Simulation summary

Formula, Symmetry, Case, Method, Result, measured
Ca2TeI2, No. 166, -, optB88-vdW, average electron effective mass 0.68 m0, -
Cu3Si, Pm-3m, -, vdW-DF-C09, cell volume per atom 11.7 Å3/atom, -
Fr4Na4TeSe3, I4mm, -, r²SCAN+D4, average electron effective mass 0.22 m0, -
LuCaS2, No. 123, -, TM, E_form -2.08 eV atom⁻¹, -
NbZrTi2N4, Pmm2, -, HSE12+SOC, calculated energy band gap 0.00 eV, -
Al2WTi3, No. 123, -, TPSS, DOS within ~0.4 eV of E_F 0.720 states/eV per atom, -
In5N4As, No. 119, -, PET-OMAD-S (machine-learned potential), "elastic stiffness coefficient c44 42.79 GPa; ν_VRH 0.363; theoretical Vickers hardness (H_v, empirical model) 4.894 GPa; longitudinal wave speed c_L in a polycrystal 4.764 km s⁻¹; shear sound speed (polycrystalline) 2.208 km s⁻¹; Debye temperature (elastic) 284.6 K", -
MgP, No. 189, -, DFT (r2SCAN), density 2.464 g/cm^3; mean nearest-neighbour distance 2.552 Å; length of lattice vector a 6.926 Å; c-axis lattice parameter 5.380 Å; mean Mg-site bond distance (CN = 6) 2.678 Å, -
Zn2SbN3, No. 36, on the lattice of Zn2PN3, MS-PBEl, calculated energy band gap 0.74 eV, "Zn2SbN3 (alloy, P63mc): band gap 1.55 eV (film, 4.25 K, near-band-edge photoluminescence)"
CuGeSbTe, No. 160, +2.4% shear strain between [0001] and [11-20], hybrid DFT (HSE06), DOS within ~0.2 eV of E_F 0.094 states/eV per atom; strain energy per atom 1.175 meV per atom; shear stress τ 0.576 GPa, -
SnV3C2, No. 194, -, PET-MAD-S 1.6 (machine-learned potential), elastic stiffness coefficient c44 97.56 GPa; ν_VRH 0.244; longitudinal wave speed c_L in a polycrystal 6.772 km s⁻¹; shear sound speed (polycrystalline) 3.943 km s⁻¹; Debye temperature (elastic) 572.2 K, -
CrBa2SbO6, No. 225, +0.75% biaxial strain in the (111) plane, PET-OMat-S (machine-learned potential), cell volume per atom 13.9 Å3/atom, -